When FePt₂Pd in Pmmm is calculated with vdW-DF-cx, the atomic volume is 14.3 A^3/atom.
We ran HSE06 on TiNiSi₄ in F222 and found that its atomic volume is 13.1 A^3/atom.
We ran HSE06 on TaCo2Ni in I-4m2 and found that its atomic volume is 12.6 A^3/atom.
When HfNb₃N₂ in P4mm is calculated with r2SCAN, the atomic volume is 13.7 A^3/atom.
We ran PET-OMat-S (machine-learned potential) on TiSeO₅ in C2/c and found that its atomic volume is 14.0 A^3/atom.
We ran PET-OMAD-S (machine-learned potential) on GeSnSTe in R3m and found that its atomic volume is 24.9 A^3/atom.
We ran MACE-MPA-0 (machine-learned potential) on Ag2HgSnSe4 in Pmn21 (+1% uniaxial strain along [001]) and found that its atomic volume is 29.4 A^3/atom. Experimentally, unstrained Ag2HgSnSe4 (Pmn21) has a volume of 27.13 Å³/atom (diffraction).
When Ga₄Al₃As₇ in R3 (at p = 2 GPa) is calculated with HSE06, the atomic volume is 22.3 A^3/atom.
When Si₂H₂Cl₄ in P2₁/c (at p = 3 GPa) is calculated with rVV10, the atomic volume is 18.9 A^3/atom.
When CaMnF₆ in R3̄ is calculated with PBEsol+U, the atomic volume is 12.7 A^3/atom.
When Co₄NiCu₅ in Cm (under biaxial strain of +2.4% in the (100) plane) is calculated with PBEsol, the atomic volume is 11.2 A^3/atom.
We ran rev-vdW-DF2 on CSe₂ in Cmce and found that its atomic volume is 28.2 A^3/atom.